Calculated properties

[PBE] Hf₂WVO₈ (C2/m, #12): shortest distance from W to its first shell of neighbours = 1.953 Å, longest distance from W to its first shell of neighbours = 2.003 Å
[PBE] TaNbC (P3m1, #156), -1.5% [0001] uniaxial strain: volume = 14.0 Å³ per atom
[r2SCAN] LuTa3O9 (P21/m), -1.5% biaxial strain in the (100) plane (remark: doubtful): hole mass (harmonic mean over directions) = 1.824 m_e
[PBE] LN (P4/mbm, #127): energy relative to the R3c structure = 105.2 meV/atom
[PET-OMat-S+D3(BJ) (machine-learned potential)] Mg₂Hg₃Te₅ (Imm2, #44), sheared by +2.25% between the [100] and [010] axes: energy relative to the unstrained cell = 0.373 meV/atom, shear stress = 0.152 GPa
[r2SCAN] Ag5PS4Cl2 (Amm2), +3.38% shear strain between [001] and [100] (remark: without LO-TO splitting): highest zone-center phonon = 511 cm⁻¹
[PBE+D3(BJ)] zinc-blende GaP (F-43m): Poisson's ratio (Hill average) = 0.256, Vickers hardness (empirical estimate) = 7.591 GPa, longitudinal speed of sound in a polycrystal = 6.150 km/s, transverse speed of sound in a polycrystal = 3.524 km/s, elastic Debye temperature = 424.8 K; vs experiment: Poisson's ratio 0.31 (single crystal), Knoop hardness 945 kgf/mm² (zincblende), longitudinal speed of sound 6.3 km/s, transverse speed of sound 3.75 km/s, Debye temperature 446 K (sphalerite)
[SevenNet-l3i5 (machine-learned potential)] Bi₃AsO₇ (P1̄, #2), -1% biaxial strain parallel to (001): volume = 14.4 Å³ per atom
[PBE] tetragonal potassium hydrogen fluoride, -0.75% [100] uniaxial strain: lowest optical phonon at the zone centre (negative if imaginary) = 101.6 cm⁻¹, mean electronic relative permittivity = 1.876, long-wavelength refractive index (mean over directions) = 1.370; vs experiment: unstrained KHF2 (I4/mcm): refractive index 1.352 (at 589 nm, middle principal value)
[vdW-DF-cx] LiVO3 (R-3): calculated smallest direct gap = 2.614 eV; vs experiment: LiVO3 (C2/c): band gap 3.1 eV (powder, 295 K, diffuse reflectance)
[HSE06] BaPbZrHfO₆ (Pmmm, #47): calculated smallest direct gap = 5.202 eV
[LDA] Rh₂NiCu (Cm, #8): density of states within about 0.2 eV of the Fermi level = 1.459 states/eV per atom, mean Fermi velocity = 2.055 10⁵ m/s
[non-SCC DFTB (tight binding)] α-cristobalite SiO2 (P41212), +0.75% shear strain between [110] and [001]: energy relative to the unstrained cell = 0.168 meV/atom, shear stress = 0.536 GPa
[PBE+D3(BJ)] In₃GaSe₂S₂ (R3m, #160), +1% biaxial strain parallel to (0001): volume = 26.7 Å³ per atom
[r2SCAN] La2VCrO6 (P4/mmm): magnetic moment = 0.50 μB per atom
[PBE] InGaSb2 (P3m1), +1% biaxial strain in the (0001) plane: volume = 34.2 Å³ per atom